DFT results

1. Be-Ni compound BeNi in Pm-3m: GGA-PBEsol calculated band gap 0.0 eV
2. cubic CdTe: PBE0 calculated band gap 2.1 eV; vs expt.: band gap 1.49 eV (zincblende, 298 K, direct)
3. HfSiO4 in I41/amd, (110) surface, 4.6 Å film: PBE0@PBE calculated band gap 6.6 eV; vs expt.: bulk HfSiO4 (amorphous): band gap 6.0 eV
4. orthorhombic CsPbBr3 in Pnma: optB86b-vdW calculated band gap 2.8 eV
5. zinc-blende Si0.5Ge0.5 in F-43m: HSE calculated band gap 1.1 eV; vs expt.: Si0.5Ge0.5 (alloy, amorphous): optical gap 1.43 eV (film, hydrogenated a-Si,Ge:H, about 50 at.% Ge, magnetron sputtered, Tauc plot)
6. Na3Ag2F5 in Immm, (010) surface, 9.7 Å film: HSE06@PBE calculated band gap 3.3 eV
7. Rb2SnF6 in P-3m1, (10-10) surface, 10.7 Å film: GGA-PBE calculated band gap 5.2 eV
8. perovskite MgGeO3 in Pnma: WC calculated band gap 3.2 eV; vs expt.: MgGeO3 (Pbca): optical gap 5.68 eV (polycrystal, 295 K, diffuse reflectance)
9. TiIrO4 in Cmmm: rev-vdW-DF2+U calculated band gap 0.0 eV
10. TiW in Cmmm, (100) surface, 4.7 Å film: DFT-LDA calculated band gap 0.0 eV
11. BaTeO4 in I41/a: GGA-PBE calculated band gap 2.8 eV
12. SrCa2F6 (strontium calcium fluoride) in P-3m1, (10-10) surface, slab thickness = 6.8 Å: HSE06@PBE calculated band gap 8.1 eV
13. ordered Ge0.5SiSn0.5C(11-20) in P3m1, slab thickness = 7.0 Å: GGA-PBEsol (remark: doubtful: the gap is so narrow that the bands may be crossed or inverted) calculated band gap 0.1 eV
14. HfSSe in P3m1: GGA-PBE calculated band gap 0.6 eV
15. La4PN3 in Pm-3m: DFT-LDA calculated band gap 0.0 eV
16. La3YSe4 (lanthanum yttrium selenide) in Pm-3m: DFT-LDA calculated band gap 0.0 eV
17. rock-salt YSb(001), slab thickness = 12.2 Å: revPBE calculated band gap 0.0 eV
18. Ge4AsS2Cl in Pm: r²SCAN calculated band gap 0.2 eV
19. In-Bi compound In2Bi in P-6m2, (11-20) surface, slab thickness = 10.9 Å: r²SCAN calculated band gap 0.0 eV
20. H4Pb2CuO4Br2 in P4mm: PBE+U calculated band gap 1.6 eV
21. Zr-Ag compound Zr2Ag, (001) film, thickness: approx. 12 Å: r²SCAN calculated band gap 0.0 eV
22. LiI (lithium iodide), (001) film, thickness: approx. 15 Å: WC calculated band gap 4.3 eV
23. Zr5Te4 (zirconium telluride) in I4/m, (110) surface, slab thickness = 15.2 Å: GGA-PBEsol calculated band gap 0.0 eV
24. SnO2 (tin oxide) in P3221, (0001) surface, slab thickness = 10.6 Å: HSE06@PBE calculated band gap 3.3 eV; vs expt.: bulk SnO2 (rutile, P42/mnm): band gap 3.7 eV
25. ordered Al0.5Ga0.5Sb in P-4m2: GGA-PBE calculated band gap 0.5 eV
26. Pb-Bi compound PbBi in P4/mmm, (110) surface, slab thickness = 15.0 Å: PW91 calculated band gap 0.0 eV
27. ordered Mg0.5Zn0.5(100) in Pmmn, slab thickness = 4.7 Å: GGA-PBE calculated band gap 0.0 eV; vs expt.: bulk Mg0.5Zn0.5 (phase not stated): band gap 0 eV (metallic, no gap)
28. fcc Au(110), slab thickness = 13.2 Å: DFT-LDA calculated band gap 0.0 eV; vs expt.: bulk Au (Fm-3m): band gap 0 eV (a metal, no gap)
29. Zr8SiCN6 in C2/m: GGA-PBEsol calculated band gap 0.0 eV
30. PbBr2 in Pnma, sheet, 2 layers: HSE06@PBE calculated band gap 3.5 eV
31. wurtzite AlP in P63mc, (10-10) surface, 6.7 Å film: PBE0@PBE calculated band gap 3.3 eV; vs expt.: bulk AlP (F-43m): band gap 2.45 eV (300 K)
32. Al4SbAs3 in P-43m: HSE06@PBE calculated band gap 1.3 eV